{"compound": "NbMoB2", "space_group": "Amm2", "method": "DFT-PBE", "volume [Å³/atom]": 10.9}
{"compound": "Ba6PbSn2", "space_group": "P-62m, #189", "method": "r2SCAN+rVV10", "volume [Å³/atom]": 43.7}
{"compound": "PaCl3F2", "space_group": "C2/m, #12", "method": "r2SCAN+rVV10", "volume [Å³/atom]": 26.4}
{"compound": "Nb2CS2", "space_group": "R-3m, #166", "observed": "volume 15.76 Å³/atom (diffraction)", "method": "r2SCAN+rVV10", "volume [Å³/atom]": 16.0}
{"compound": "Dy2ReOsB4", "space_group": "Pmc21, #26", "method": "DFT-PBE", "volume [Å³/atom]": 12.6}
{"compound": "RbMnBr3", "space_group": "P63/mmc, #194", "observed": "volume 31.55 Å³/atom (diffraction)", "method": "DFT-r2SCAN", "volume [Å³/atom]": 31.5}
{"compound": "Mn3Co4Ge", "space_group": "Im-3m, #229", "method": "DFT-r2SCAN", "volume [Å³/atom]": 11.5}
{"compound": "BaPbBr4", "space_group": "P21/m", "method": "r2SCAN+rVV10", "volume [Å³/atom]": 31.9}
{"compound": "ScFe2Co3", "space_group": "P6/mmm", "method": "DFT-PBE", "volume [Å³/atom]": 13.4}
{"compound": "Ca3B2N8", "space_group": "Cmmm", "method": "DFT-PBE", "volume [Å³/atom]": 16.9}
{"compound": "Rb7Fe2F11", "space_group": "I4/mmm", "method": "r2SCAN+U", "volume [Å³/atom]": 19.1}
{"compound": "La2CCl2", "space_group": "P-3m1", "method": "r2SCAN+D4", "volume [Å³/atom]": 26.4}
{"compound": "Pt3BrCl5", "space_group": "Cm", "method": "r2SCAN+rVV10", "volume [Å³/atom]": 23.4}
{"compound": "PbMg2I6", "space_group": "R-3", "method": "vdW-DF-cx", "volume [Å³/atom]": 36.8}
{"compound": "Na2TeO3", "space_group": "P31", "observed": "Na2TeO3 (P21/c): volume 14.67 Å³/atom (diffraction)", "method": "DFT-PBE", "volume [Å³/atom]": 15.7}
{"compound": "Be2PdS3", "space_group": "P42/mmc, #131", "method": "DFT-r2SCAN", "volume [Å³/atom]": 15.9}